Computed values

* Mn7S3Te4 (space group Imm2): HSE06 (remark: not the ground state) magnetization M 2.50 μB/atom
* AlNi<sub>2</sub>Pd (space group P4/mmm): LDA (VWN) magnetization M 0.13 μB/atom
* Cr<sub>2</sub>SrC<sub>2</sub> (space group I4/mmm), +0.5% (001) biaxial strain: r2SCAN magnetization M 0.81 μB/atom
* FeNi4 (space group Immm), -1.5% biaxial strain in the (100) plane: r2SCAN magnetization M 1.15 μB/atom [expt.: unstrained Fe0.2Ni0.8 (alloy, Fm-3m): saturation moment per atom = 1.03 μB (magnetisation)]
* inverse Heusler SnRuMn<sub>2</sub> (space group F-43m), -1.5% (111) biaxial strain: HISS magnetization M 2.07 μB/atom
* ZnCo<sub>4</sub>V<sub>3</sub> (space group R-3m), constrained to the Ti<sub>3</sub>Co<sub>4</sub>Zn lattice: r2SCAN+rVV10 magnetization M 0.62 μB/atom
* Pt<sub>8</sub>Ir<sub>3</sub>Co (space group C2/m): HISS magnetization M 0.91 μB/atom
* FeN<sub>4</sub> (space group P-1): r2SCAN magnetization M 0.00 μB/atom
* PdNi<sub>3</sub> (space group I4/mmm), constrained to the Pt<sub>3</sub>Pd lattice: vdW-DF-C09 magnetization M 0.63 μB/atom [expt.: unstrained Ni0.75Pd0.25 (alloy, Fm-3m): saturation moment per atom = 0.59 μB]
* Gd<sub>2</sub>CN<sub>2</sub>O<sub>2</sub> (space group P-3m1): PBEsol+SOC magnetization M 1.99 μB/atom
* PtCo<sub>4</sub> (space group Immm): PBEsol magnetization M 1.41 μB/atom
* PbCr2I6 (space group C2/m): HSE06 magnetization M 0.89 μB/atom